Computed values

PBE0 run on TiO2 in P3_221, trigonal, -1.6% biaxial strain in the (0001) plane finished: calculated direct gap E_g,dir = 5.737 eV; vs experimental value: unstrained TiO2 (anatase, I41/amd): smallest direct gap 3.98 eV (experiment quoted from earlier work)
HSE06@PBE run on α-LiAlO2 in R-3m finished: calculated direct gap E_g,dir = 8.103 eV
DFT-r2SCAN run on GaAlBN3 in P3m1, trigonal, at 3 GPa finished: calculated direct gap E_g,dir = 3.904 eV
DFT-PBEsol run on Ga3Al3P2As4 in P3m1, trigonal, +2.25% shear strain between [1-100] and [0001] finished: calculated direct gap E_g,dir = 0.984 eV
DFT (LDA) run on CdSnO2 in I4mm finished: calculated direct gap E_g,dir = 0.881 eV
PBE+D3 run on AlGaPAs in Pmc2_1, orthorhombic, at 1.5 GPa finished: calculated direct gap E_g,dir = 1.313 eV
MS2 run on GaAlN2 in P4/mmm, tetragonal, -2% uniaxial strain along [001] finished: calculated direct gap E_g,dir = 2.065 eV
HSE06@PBE run on SiO2 in Pccn, +3% biaxial strain in the (100) plane, other dimensions held finished: calculated direct gap E_g,dir = 7.180 eV; vs experimental value: unstrained SiO2 (P42/mnm): optical gap 8.75 eV (single crystal, 290 K, optical absorption threshold)
DFT (LDA) run on GaSbSe2Te, isolated sheet, +1.5% biaxial strain in its plane (remark: doubtful: the gap is so narrow that the bands may be crossed or inverted) finished: calculated direct gap E_g,dir = 0.853 eV
PBE+rVV10L run on paraelectric LiNbO3 in R-3c, rhombohedral, at 3 GPa finished: calculated direct gap E_g,dir = 2.714 eV; vs experimental value: LiNbO3 (R3c) at ambient pressure: smallest direct gap 4.0 eV (single crystal, 298 K, direct transition)
B3PW91 run on rock salt BaTe, -4.5% uniaxial strain along [111], other dimensions held finished: calculated direct gap E_g,dir = 2.810 eV
HSE06@PBE run on Sn3GeO8 in Immm, orthorhombic, +0.5% biaxial strain in the (100) plane finished: calculated direct gap E_g,dir = 2.732 eV
DFT-HSE06 run on cubic ZrO2 finished: calculated direct gap E_g,dir = 5.395 eV; vs experimental value: ZrO2 (monoclinic, P21/c): smallest direct gap 5.3 eV (electron energy loss spectroscopy)
HSE06@PBE run on WTe2, isolated sheet finished: calculated direct gap E_g,dir = 1.470 eV
PBE0 run on Cu2In2SeS3 in C2, monoclinic finished: calculated direct gap E_g,dir = 1.746 eV; vs experimental value: CuInS1.5Se0.5 (alloy, I-42d): band gap 1.3 eV (film, spray pyrolysis)
DFT-HSE06 run on zinc blende BeO finished: calculated direct gap E_g,dir = 9.309 eV; vs experimental value: BeO (wurtzite, P63mc): band gap 10.6 eV
HSE06@PBE run on Sr2HfZrO6 in I4/m, tetragonal finished: calculated direct gap E_g,dir = 5.832 eV
PBE0+D3(BJ)-ATM run on Al4P3Sb in Cm, monoclinic finished: calculated direct gap E_g,dir = 2.030 eV
DFT-PBEsol run on GeTeO4 in Cmmm, orthorhombic, on the lattice of SnTeO4 finished: calculated direct gap E_g,dir = 1.094 eV
WC run on Zr3GeO8 in Pmmm, orthorhombic finished: calculated direct gap E_g,dir = 1.319 eV
PBE0@PBE run on YTaO4 in P2_1, monoclinic finished: calculated direct gap E_g,dir = 5.937 eV; vs experimental value: YTaO4 (C2/c): band gap 5.0 eV (transmittance)
HSE06@PBE run on Ba2YNbO6 in P4/mmm, tetragonal finished: calculated direct gap E_g,dir = 2.240 eV; vs experimental value: Ba2YNbO6 (Fm-3m): band gap 3.8 eV (powder, diffuse reflectance)
HSE06@PBE run on MoSSe in P3m1, trigonal, +0.75% biaxial strain in the (0001) plane finished: calculated direct gap E_g,dir = 1.244 eV
PBEsol0 run on AlGaP2Se8 in C2, monoclinic finished: calculated direct gap E_g,dir = 2.996 eV